Benchmark for Zn3MoN4 (Pmn21)

### Volume
| source | value | notes |
|---|---|---|
| SevenNet-l3i5 (machine-learned potential) | 12.53 Å³/atom | calculated |
| rev-vdW-DF2 | 12.43 Å³/atom | calculated |
| r2SCAN+D4 | 11.97 Å³/atom | calculated |
| PET-OMat-S (machine-learned potential) | 12.48 Å³/atom | calculated |
| DFT-r2SCAN | 12.1 Å³/atom | calculated |
| DFT-HSE06 | 12.19 Å³/atom | calculated |
| HISS | 12 Å³/atom | calculated |
| AFQMC on the volume (with the RPA's size correction) | 12.3 Å³/atom | calculated |
| DFT-PBE | 12.44 Å³/atom | calculated |
| DFT-PBEsol | 11.95 Å³/atom | calculated |
| vdW-DF-cx | 12.23 Å³/atom | calculated |
| r2SCANh | 12.06 Å³/atom | calculated |
| r2SCAN+rVV10 | 11.99 Å³/atom | calculated |
| PET-OMAD-S (machine-learned potential) | 11.99 Å³/atom | calculated |
| experiment | 12.33 Å³/atom | 295 K, diffraction |